DFT (LDA) gives Cd₃Se₂Te in P3m1 (+3% biaxial strain parallel to (0001), zero out-of-plane strain) a strain energy of 18.14 meV per atom and a mean biaxial stress (tension positive) of 3.073 GPa. DFT (r2SCAN) gives GeSi7C8 in Cm (on the lattice of SnSi7C8) a mean nearest-neighbour distance of 1.913 Å and a mean Ge-site bond distance (CN = 4) of 1.980 Å. rev-vdW-DF2 gives SnBaCO in P3m1 a ρ_calc of 5.688 g cm⁻³, a mean nearest-neighbour distance of 2.244 Å, a cell parameter a of 3.806 Å, a c-axis lattice parameter of 6.611 Å and a mean Ba-site bond distance (CN = 3) of 2.428 Å. MACE-MPA-0 (machine-learned potential) gives HgCu₃C in Pm-3m (remark: without LO-TO splitting) a highest-frequency Γ mode without LO–TO splitting of 428 cm-1. DFT (r2SCAN) predicts that K3NaCuCl6 in R-3m has a heat of formation of -1.73 eV atom⁻¹. DFT-PBEsol gives indium niobate in I-4m2 a heat of formation of -2.23 eV atom⁻¹. AM05 gives In₂CaSi₂ in P4mm ((001) in-plane biaxial strain of +1%) (remark: doubtful) a DOS near E_F (about ±0.2 eV) of 0.181 states/eV per atom. DFT-PBEsol predicts that Ti₃NbO₈ in P2/m ((010) in-plane biaxial strain of -0.5%) has a longest Ti bond length in the first coordination shell of 2.003 Å and an out-of-plane strain normal to (010) of 0.382 %. DFT-PBEsol predicts that HfSiC₂ in P6₃mc has a ρ_calc of 7.398 g cm⁻³, a mean nearest-neighbour distance of 1.964 Å, a cell parameter a of 3.280 Å, a c-axis lattice parameter of 11.11 Å and a mean Hf-site bond distance (CN = 4) of 2.120 Å. SevenNet-l3i5 (machine-learned potential) predicts that Mn₃Pt in Pm-3m has a heat of formation of -0.03 eV atom⁻¹. DFT-PBEsol predicts that ordered Ga₀.₂₅Al₀.₇₅P₀.₇₅As₀.₂₅ in Cm has an atomic volume of 21.0 Å^3/atom. DFT-PBE gives Pb3ZrTi2O9 in Cmm2 (+1.2% uniaxial strain along [010]) a cell parameter a of 5.592 Å, a unit cell dimension b of 16.92 Å, a c-axis lattice parameter of 4.489 Å, a ρ_calc of 7.446 g cm⁻³, a mean nearest-neighbour distance of 2.023 Å and a smallest first-neighbour distance of oxygen of 1.745 Å. revPBE gives an isolated sheet of Ce₂TeI₂ a DOS near E_F (about ±0.2 eV) of 2.457 states/eV per atom, a spin polarisation in the vicinity of the Fermi level of 80.83 % and a highest spin moment of any atom of 1.005 μ_B. DFT (r2SCAN) predicts that AlNi₃LiO₅ in C2/m has a calculated band gap on the k-point mesh, which may exceed the true gap (0 if below 0.1 eV) of 2.07 eV. MACE-MPA-0 (machine-learned potential) predicts that Al₂LuLaO₆ in Imm2 ((100) in-plane biaxial strain of -1%) has a strain energy of 2.806 meV per atom and a mean biaxial stress (tension positive) of -4.269 GPa. SevenNet-l3i5 (machine-learned potential) gives NaCl-type rubidium bromide ((001) in-plane biaxial strain of +2%) a strain energy of 2.814 meV per atom and a mean biaxial stress (tension positive) of 0.485 GPa. HSE06@PBE predicts that an isolated sheet of molybdenum diselenide (+0.5% equibiaxial in-plane strain) has an E_vac − E_VBM of 5.41 eV. Experiment gives unstrained Si3N4 (P63/m) a highest zone-centre phonon of 1047 cm⁻¹ (Raman). CHGNet 0.3.0 (machine-learned potential) gives beta-Si3N4 in P63/m (-2% uniaxial strain along [1-100]) (remark: without LO-TO splitting) a highest-frequency Γ mode without LO–TO splitting of 951 cm-1. DFT-PBEsol predicts that ordered Na₀.₆Li₀.₄F in R-3m (+4.5% uniaxial deformation along [0001], cell otherwise fixed) has a calculated energy band gap of 6.48 eV. DFT (LDA) predicts that an isolated sheet of SnSSe (remark: without LO-TO splitting) has a highest-frequency Γ mode without LO–TO splitting of 334 cm-1. LAK predicts that trimanganese silicide in Pm-3m (lattice parameters set to Ni₃Si values) has a total magnetic moment per atom of 1.75 μB per atom. DFT-PBEsol gives lanthanum oxysulfide in P-3m1 (lattice parameters set to Ho₂O₂S values) a calculated minimum direct energy gap of 3.202 eV. RPBE predicts that InGa2AlO6 in R3 has a calculated minimum direct energy gap of 2.916 eV. rVV10 gives tin monoxide in Pmn2₁ a longest O bond length in the first coordination shell of 2.189 Å.